Compound  Symmetry  Case  Method  Result  expt.
tetragonal Au3Cu  P4/mmm  -  WC+SOC  density of states within about 0.2 eV of the Fermi energy 0.309 states/eV per atom; mean Fermi velocity ⟨vF⟩ 10.31 10⁵ m/s  -
tetragonal Sc3Pd2Au  P4/mmm  -  LDA  calculated Eg 0.00 eV  -
tetragonal HfZrGe2O8  I-4m2  (100) in-plane biaxial strain of +3%, no out-of-plane cell relaxation  PET-OMat-S (machine-learned potential)  E_strain 31.35 meV per atom; ⟨σ∥⟩ (tension positive) 12.95 GPa  -
monoclinic InAl4AsPSb3  Cm  -  PET-OMat-S (machine-learned potential)  atomic volume 27.7 Å³ per atom  -
tetragonal Ti2Pt  I4/mmm  -  LDA  bulk modulus K 189 GPa  -
hexagonal Ti6NbAlC4  P-6m2  -  PET-MAD-S 1.6 (machine-learned potential)  formation enthalpy -0.82 eV/atom  -
orthorhombic AgAlTe2  Pmn21  +1.6% (100) biaxial strain  SCAN+rVV10  atomic volume 30.7 Å³ per atom  unstrained AgAlTe2 (I-42d): volume = 29.31 Å³/atom (diffraction)
BaSnS3  C2/m  -  PBEsol  bulk modulus K 42 GPa  -
tetragonal Mn2FeAl3  P4/mmm  under +2.25% shear between [001] and [110]  optB86b-vdW  density of states within about 0.2 eV of the Fermi energy 0.729 states/eV per atom; spin polarization ratio near the Fermi energy -44.23 %; maximum atom-resolved spin moment 2.004 μB  -
rhombohedral AgMg2Ga  R3m  -  PET-MAD-S 1.6 (machine-learned potential)  Voigt–Reuss–Hill shear modulus 22.50 GPa; aggregate Young's modulus Y (VRH) 59.42 GPa; second-order elastic constant C11 77.17 GPa; second-order elastic constant C12 46.75 GPa; second-order elastic constant C13 33.40 GPa; second-order elastic constant C33 118.8 GPa  -
monoclinic Zr2NbTiSi4  Pm  -  MS-B86bl  density of states within about 0.2 eV of the Fermi energy 0.427 states/eV per atom  -
orthorhombic Nb3W3Mo3MnFe2  Imm2  -  HSE06  net magnetic moment μ 0.47 Bohr magnetons per atom  -
ZnBr3  C2  -  HSE06  atomic volume 36.4 Å³ per atom  -
monoclinic Li2CuVS3Se  Cm  -  r2SCAN  atomic volume 24.2 Å³ per atom  -
rhombohedral ZnAlAsSe  R3m  -  BEEF-vdW  second-order elastic constant C13 30.48 GPa; second-order elastic constant C33 120.1 GPa; second-order elastic constant C44 29.01 GPa; VRH Poisson's ratio 0.265; polycrystalline longitudinal elastic wave velocity vl 4.919 km s⁻¹; S-wave velocity of the polycrystalline material 2.782 km s⁻¹  -
Ti2HfSn  Cmcm  on the lattice of Ti2TaSn  HSE06  calculated Eg 0.00 eV  -